[TM] orthorhombic MoPt5 (space group Cmmm), (100)-oriented surface, slab thickness = 7.8 Å: density of states within about 0.2 eV of the Fermi level = 0.987 states/eV per atom
[GGA-PBEsol] orthorhombic RuAgO3 (space group Pmmm), neutral O vacancy defect (Vac_O) (4-fold site), supercell of 30 atoms: density of states within about 0.4 eV of the Fermi level = 0.542 states/eV per atom
[HSE03] tetragonal PbSnSe2 (space group P4/nmm) (remark: doubtful: the k-points may have missed a band edge, or a crossing of bands): calculated smallest direct gap = 0.161 eV
[MACE-MPA-0 (machine-learned potential)] monoclinic Co4Ni (space group C2/m) (remark: without LO-TO splitting): highest zone-center phonon frequency = 244 cm⁻¹
[HSE] PtNi3Ge4 (space group Pm), Cu substituting for Ni (site 2 of 3), 8.33% Cu: density of states within about 0.4 eV of the Fermi level = 0.243 states/eV per atom
[GGA-PBEsol] HfWTi2O8, (100)-oriented slab, film thickness ca. 10 Å, Miller indices {100} in the underlying tetragonal lattice, S substitution at the outermost O positions: calculated band gap = 0.00 eV
[GGA-PBEsol] tetragonal CaRh2GeP (space group I4mm), (100)-oriented surface, slab thickness = 4.0 Å: work function = 4.16 eV
[mBEEF] YPd2Sn (space group Fm-3m), (110) surface, 9.5 Å film: calculated band gap = 0.00 eV [experiment: bulk YPd2Sn (Fm-3m): band gap = 0 eV (a metal, no gap)]
[MS1] Y2H2ClI3 (space group P3m1), neutral I-on-Cl antisite, 32-atom cell, from the pure elements (remark: doubtful: it includes the strain energy of another functional's geometry): formation energy = 1.24 eV
[r²SCAN] rhombohedral AuSn2Bi (space group R-3m), (11-20)-oriented surface, slab thickness = 6.4 Å: surface energy = 0.52 J/m²
[HSE] orthorhombic Fe3Co2Pt4Ni (space group Pmm2), (110)-oriented surface, slab thickness = 4.3 Å: calculated band gap = 0.00 eV
[r²SCAN] tetragonal Ta2WSi2 (space group P4/mbm), neutral W vacancy defect (Vac_W), supercell of 30 atoms: density of states within about 0.4 eV of the Fermi level = 0.499 states/eV per atom
[PET-OMAD-S (machine-learned potential)] Sr6Se2Te3S (space group Cm): formation energy = -1.91 eV per atom
[DD-RSH-CAM] orthorhombic Sc4In3N7 (space group Immm): calculated widest gap near the Fermi level = 2.878 eV, calculated gap between filled and empty levels = 2.878 eV
[HSE] CsKCl2F2 (space group I4mm), Ba substituting for Cs, 1 in 5: lattice constant a = 3.994 Å, lattice constant c = 19.80 Å, mean distance from the doped site to its 5 nearest neighbours = 2.553 Å, change in volume per atom = -1.943 %
[MS1] trigonal SrGeV2O8 (space group P-3), neutral O vacancy defect (Va_O) (1-fold site), 36-atom cell, μ_i = μ_i(pure element) (remark: doubtful: it includes the strain energy of another functional's geometry): formation energy = 3.84 eV
[r²SCAN] Ta2AlC MAX phase (space group P63/mmc): density of states within about 0.4 eV of the Fermi level = 0.291 states/eV per atom
[r2SCAN+D4+SOC] monoclinic Si4C (space group C2), As at the Si position (As_Si) (site 4 of 5), sublattice concentration 1/32: substitution energy = 1.51 eV
[GGA-PBEsol] Zr3CoNi2Al3 (space group P-62m), (10-10) surface, 17.6 Å film: surface energy = 2.28 J/m²
[r²SCAN] tetragonal Nb5S2 (space group I4/mmm), (110)-oriented surface, slab thickness = 4.7 Å: calculated band gap = 0.00 eV
[GGA-PBEsol] tetragonal Sc4FeGa3 (space group P4/mmm): lowest optical phonon at the zone centre (negative if imaginary) = 77.52 cm⁻¹
[r²SCAN] trigonal CaMg2PAs (space group P3m1), neutral interstitial As (As_i), supercell of 30 atoms: net spin moment of the cell = 1 μB, largest spin moment on one atom = 0.200 μB
[HSE] cubic WRu12 (space group Im-3): density of states within about 0.4 eV of the Fermi level = 0.895 states/eV per atom
[r²SCAN] triclinic AgAuCdO4 (space group P-1) (remark: doubtful): hole mass (harmonic mean over directions) = 2.548 m_e